First-principles data

crystal & symmetry & system & theory & result & expt. \\
\hline
Cr2N & P4_2/mnm, no. 136 & - & GGA-PBEsol & density of states within about 0.2 eV of the Fermi energy 1.192 states/eV per atom & - \\
AlFe2B2 MAB phase & - & +1.2% uniaxial strain along [100] & GGA-PBEsol & density of states within about 0.2 eV of the Fermi energy 0.506 states/eV per atom; spin polarization near EF -10.88 %; largest on-site spin moment 1.215 μ_B; ΔE vs. the undeformed cell 1.298 meV atom⁻¹; uniaxial stress (+ tensile, − compressive) 4.049 GPa & unstrained AlFe2B2 (orthorhombic AlFe2B2 type, Cmmm): ordered moment 1.4 μB (for Fe, neutron powder diffraction) \\
Nb4P5 & I4/m & - & rSCAN & density of states within about 0.2 eV of the Fermi energy 0.520 states/eV per atom & - \\
Cd2Ti6P & P-62m, no. 189 & - & MGGAC & density of states within about 0.2 eV of the Fermi energy 1.091 states/eV per atom & - \\